DFT results

As measured, PbCO3 (cerussite, Pnma) at ambient pressure has a refractive index of 2.08 (at 589 nm).
Task: estimate the HSE06+BSE result for lead carbonate [Pmmn] (at 4 GPa).
Answer: binding energy of the lowest direct exciton 0.705 eV and refractive index at 589 nm with excitons 2.282

Task: estimate the r2SCAN result for Ag$_2$MgTeSe$_4$ [Imma] (+1% biaxial strain in the (010) plane, other dimensions held) (remark: doubtful: the k-mesh, or the interpolation on it, may be too coarse).
Answer: density of states within about 0.4 eV of the Fermi level 0.286 states/eV per atom

Q: What does PBEsol give for CoCr$_8$ [I4/mmm] (-2.4% uniaxial strain along [100])?
A: The calculated band gap is 0.00 eV.

Q: What does PET-OMat-S (machine-learned potential) give for PbMoF6 [I4/m]?
A: The energy relative to the R-3m structure is -46.76 meV/atom.

Task: estimate the PBEsol result for AlRu$_4$Nb$_2$Ti [R-3m] (-2% biaxial strain in the (0001) plane).
Answer: volume 14.3 Å³/atom

Q: What does r2SCAN give for Al$_3$CoAg$_2$Mo$_2$ [P4mm]?
A: The density is 7.534 g/cm³, the mean distance to the nearest neighbour is 2.667 Å, the lattice constant a is 3.770 Å, the lattice constant c is 8.490 Å and the mean distance from the Co site to its 12 nearest neighbours is 2.750 Å.

Task: estimate the HSE06 result for AgCu$_4$Ir [P3m1] (+3% uniaxial strain along [11-20], other dimensions held).
Answer: energy relative to the unstrained cell 8.884 meV/atom and uniaxial stress, positive in tension 6.884 GPa

Task: estimate the PBEsol+U+D3(BJ) result for Cu$_2$GeO$_3$ [Cc].
Answer: calculated smallest direct gap 0.686 eV

Task: estimate the SevenNet-0 (machine-learned potential) result for PdCo$_2$La$_6$ [P-31m] (remark: doubtful: it relaxed to a cell whose proportions differ from the given one's by over 8%).
Answer: elastic constant C11 31.60 GPa, elastic constant C12 32.42 GPa, elastic constant C13 26.34 GPa, elastic constant C33 40.59 GPa and elastic constant C44 4.37 GPa

Q: What does SevenNet-0 (machine-learned potential) give for copper(II) hexafluorosilicate [P-31c]?
A: The volume is 11.3 Å³/atom.

Task: estimate the PBEsol result for CdNa$_2$GeS$_4$ [I-42m].
Answer: bulk modulus 40 GPa

Q: What does PET-OMat-S (machine-learned potential) give for Co2NiAl2 [R3m]?
A: The volume is 11.8 Å³/atom.

Task: estimate the MEAM (force field) result for Pd$_3$Ti [Pmmn] (+1.5% biaxial strain in the (001) plane).
Answer: energy relative to the unstrained cell 5.023 meV/atom and mean in-plane stress, positive in tension 3.519 GPa

Task: estimate the r2SCAN result for RuVTi$_2$N$_4$ [P-6m2].
Answer: density 6.662 g/cm³, mean distance to the nearest neighbour 2.076 Å, lattice constant a 2.852 Å, lattice constant c 10.75 Å and mean distance from the V site to its 6 nearest neighbours 2.081 Å

Task: estimate the r2SCAN result for Ni$_4$PtRu$_2$Mn [P4/mmm].
Answer: magnetic moment 1.34 μB/atom

Q: What does PBEsol give for CaSnS2 [Fd-3m]?
A: The volume is 23.5 Å³/atom.

Task: estimate the LDA result for ZnTiMg [P4/nmm].
Answer: density of states within about 0.2 eV of the Fermi level 0.710 states/eV per atom

Q: What does rev-vdW-DF2 give for Sb$_2$SSe$_2$ [P-3m1]?
A: The volume is 26.7 Å³/atom.

In the lab, unstrained Fe3C (Pnma) shows a volume of 9.68 Å³/atom (200 K, diffraction).
Q: What does PBEsol give for ε-iron carbide (-2.25% biaxial strain in the (0001) plane)?
A: The volume is 9.4 Å³/atom.

Task: estimate the HSE06 result for CdTi$_2$ [P6$_3$/mmc].
Answer: calculated band gap 0.00 eV

Task: estimate the PBEsol result for MgB$_2$Se$_4$ [I4/m] (on the lattice of MgB2S4).
Answer: bulk modulus 78 GPa

Task: estimate the r2SCAN+D3(BJ) result for W$_3$VSe$_8$ [Imm2].
Answer: volume 20.3 Å³/atom

Task: estimate the PET-OMat-S (machine-learned potential) result for U2CoS5 [C2/c] (+4.5% biaxial strain in the (001) plane, other dimensions held).
Answer: energy relative to the unstrained cell 32.37 meV/atom and mean in-plane stress, positive in tension 5.366 GPa

Task: estimate the PBEsol result for FeCaSrBeO$_6$ [F-43m].
Answer: magnetic moment 0.40 μB/atom